DFT results

r²SCAN predicts that Na2PdCl4 (P4/mmm) has a cell volume per atom of 24 Å3/atom. Experiment gives Na2PdCl4 (P4/ncc) a volume of 24.56 Å³/atom (diffraction).

r²SCAN gives Cu2Ga2Te3Se (C2) a cell volume per atom of 26 Å3/atom.

r2SCAN+rVV10 predicts that YMg2InTe4 (R3m) has a cell volume per atom of 34 Å3/atom.

r²SCAN gives SrCuAs (P6_3/mmc) a cell volume per atom of 22 Å3/atom.